formula & space group & functional & remark & result & measured \\
\hline
Zn2PdO3 & P-4m2 & HSE06 hybrid DFT & - & theoretical least direct gap 1.84 eV & - \\
wolframite-type scandium tantalate & P2/c & HSE06 hybrid DFT & - & theoretical least direct gap 5.83 eV & - \\
Bi2 O5 Sr2 & Pnma & HSE06 hybrid DFT & - & theoretical least direct gap 3.33 eV; density 6.48 g/cm³; energy above competing phases -29 meV/atom & Bi2 O5 Sr2 (phase not stated): density 6.628 g/cm³ (from XRD lattice parameters) \\
Al2 Be3 S8 Si1 & P$\bar{4}$ & HSE06 hybrid DFT & - & theoretical least direct gap 3.70 eV & - \\
Co1 S2 Zn1 & P$\bar{4}$m2 & HSE06 hybrid DFT & - & theoretical least direct gap 3.40 eV & - \\
B2 Ca1 Ga1 H1 O6 & Pna2$_1$ & HSE06 hybrid DFT & - & theoretical least direct gap 6.22 eV & - \\
Cd1 Cu2 S4 Si1 & Pmn2$_1$ & HSE06 hybrid DFT & - & theoretical least direct gap 2.33 eV; density 4.22 g/cm³; energy above competing phases -31 meV/atom & band gap 2.52 eV (powder, UV/Vis/NIR diffuse reflectance), density 4.27 g/cm³ (orthorhombic, X-ray density) \\
thorium(IV) nitride (Th$_3$N$_4$) & I$\bar{4}$3d & HSE06 hybrid DFT & - & theoretical least direct gap 2.80 eV & - \\
Mg1 O8 Si2 Sr2 Yb1 & P2$_1$/c & HSE06 hybrid DFT & - & theoretical least direct gap 2.85 eV & - \\
Pb1 S3 Ti1 & Pnma & HSE06 hybrid DFT & - & theoretical least direct gap 1.25 eV & - \\
O2 Te1 Ti2 & P4$_2$/nmc & r2SCAN+U & - & theoretical least direct gap 1.00 eV & - \\
BaZrN2 & P4/nmm & HSE06 hybrid DFT & - & theoretical least direct gap 2.07 eV & smallest direct gap 1.99 eV (298 K, diffuse reflectance) \\
Bi1 Mg1 O6 Sb1 & P4$_2$nm & HSE06 hybrid DFT & - & theoretical least direct gap 1.78 eV; theoretical band gap with spin-orbit coupling 1.82 eV & - \\
Ga4 Se5 Zn1 & P3m1 & HSE06+D3 & - & theoretical least direct gap 1.46 eV; theoretical band gap with spin-orbit coupling 1.44 eV; density 5.26 g/cm³; energy above competing phases 45 meV/atom & - \\
Pm2Si2O7 & P21/c & HSE06 hybrid DFT & 4f levels left out & theoretical least direct gap 7.00 eV; theoretical band gap with spin-orbit coupling 6.94 eV & - \\
As4 Ba3 Li4 & Immm & HSE06 hybrid DFT & - & theoretical least direct gap 0.67 eV & - \\